First-principles data

GGA-PBEsol run on Cd4ZnS3Se2 in R3m, +2.4% biaxial strain in the (0001) plane finished: average volume per atom = 25.7 Å³ per atom
r²SCAN run on Sn7Si in P3m1, +1.5% biaxial strain in the (10-10) plane finished: average volume per atom = 34.0 Å³ per atom
LDA run on SBr in Aea2 (remark: doubtful: it relaxed to a cell whose proportions differ from the given one's by over 8%) finished: average volume per atom = 24.4 Å³ per atom [observed: volume = 30.02 Å³/atom (diffraction)]
GFN1-xTB (tight binding) run on Ge₇Si in Pmm2, -1.5% (100) biaxial strain finished: average volume per atom = 23.6 Å³ per atom